Simulation summary

r2SCAN+rVV10 gives Ir2PtCuAl2 (space group C2) a volume of 13.7 A^3/atom.
r2SCAN-L gives rhombohedral Pd3Zn (space group R-3m) a volume of 14.9 A^3/atom.
DFT (r2SCAN) gives orthorhombic CaHN (space group Pnma) a volume of 11.3 A^3/atom.
DFT (r2SCAN) gives monoclinic Ag10InSn (space group C2/m) ((001) plane strained biaxially by -1.5%) a volume of 18.0 A^3/atom.
SCAN predicts that VRh3 (space group Pm-3m) (+1.2% uniaxial strain along [001]) has a volume of 13.3 A^3/atom. In experiments on unstrained VRh3 (Pm-3m), the volume is 13.66 Å³/atom (diffraction).
DFT (r2SCAN) predicts that tetragonal Hg4S3Se (space group I4/mmm) has a volume of 21.7 A^3/atom.
rVV10 gives orthorhombic MoWTe4 (space group Pmm2) a volume of 28.9 A^3/atom.
MACE-MPA-0 (machine-learned potential) predicts that Fe5SiAs (space group P4/mmm) (remark: doubtful: it relaxed to a cell whose proportions differ from the given one's by over 8%) has a volume of 12.2 A^3/atom.
OFR2 gives orthorhombic ReIr5 (space group Cmmm) ((001) plane strained biaxially by -1.5%) a volume of 13.9 A^3/atom.
AM05 gives tetragonal AgCd2GaTe4 (space group I-42m) a volume of 32.4 A^3/atom.
vdW-DF2 predicts that monoclinic NaTlIn2Cl4 (space group P2/m) has a volume of 33.3 A^3/atom.
DFT (PBEsol) gives tetragonal Cd2STe (space group P-4m2) (ε_[100] = +1.2%, uniaxial) a volume of 29.3 A^3/atom.
DFT (r2SCAN) predicts that tetragonal SrCaO2 (space group P4/mmm) has a volume of 15.7 A^3/atom.
r2SCAN+SOC predicts that orthorhombic BaCu4P2 (space group Cmmm) has a volume of 17.3 A^3/atom.
optB88-vdW predicts that rhombohedral Ti3Mo2 (space group R-3m) ((0001) plane strained biaxially by -1%) has a volume of 16.0 A^3/atom.
DFT (PBEsol) predicts that orthorhombic ruthenium aluminide (RuAl) (space group Pmmn) has a volume of 13.7 A^3/atom. Experiment gives RuAl (Pm-3m) a volume of 13.39 Å³/atom (diffraction).
SevenNet-0 (machine-learned potential) predicts that orthorhombic Co9Al2Ga (space group Immm) has a volume of 11.3 A^3/atom.
DFT (PBEsol) predicts that rhombohedral LiGeP (space group R3m) has a volume of 18.5 A^3/atom.
DFT (PBEsol) gives monoclinic Zr4Fe2Pt2Bi3Sb (space group C2) a volume of 20.6 A^3/atom.
DFT-LDA predicts that orthorhombic CsRbAuP (space group Ama2) has a volume of 29.8 A^3/atom.
PET-MAD-S 1.6 (machine-learned potential) predicts that hexagonal LiO (space group P63/mmc) (-0.8% biaxial strain in the (10-10) plane) has a volume of 7.8 A^3/atom. Experimentally, unstrained LiO (P63/mmc) has a volume of 8.47 Å³/atom (diffraction).
PET-MAD-S 1.6 (machine-learned potential) predicts that monoclinic rubidium hydrosulfide (RbHS) (space group P21/m) has a volume of 26.2 A^3/atom.
rev-vdW-DF2 gives rhombohedral SiSb2S4 (space group R-3m) a volume of 22.4 A^3/atom.
optPBE-vdW predicts that SrAg2Te2 (space group Fmmm) has a volume of 28.5 A^3/atom.
rVV10 predicts that monoclinic IrClBr3 (space group Cc) (remark: doubtful) has a volume of 26.3 A^3/atom.
DFT-LDA gives 3R-molybdenum diselenide (ε_[1-100] = +1%, uniaxial) a volume of 19.7 A^3/atom.
hybrid DFT (HSE06) gives CaInGe (space group P63/mmc) a volume of 24.4 A^3/atom.
DFT (r2SCAN) predicts that rhombohedral CdZn3Se2Te2 (space group R3m) (ε_[11-20] = +0.75%, uniaxial) has a volume of 27.2 A^3/atom.
HSEsol predicts that rhombohedral Hf3NbN3 (space group R3m) has a volume of 12.7 A^3/atom.
DFT (PBEsol) gives triclinic AlGa3Te6 (space group P1) a volume of 30.8 A^3/atom.
DFT (PBEsol) predicts that rhombohedral In3Ga2As4Sb (space group R3m) ((0001) plane strained biaxially by -1%) has a volume of 26.8 A^3/atom.
mBEEF gives orthorhombic TaVGe2Si2 (space group Amm2) a volume of 14.2 A^3/atom.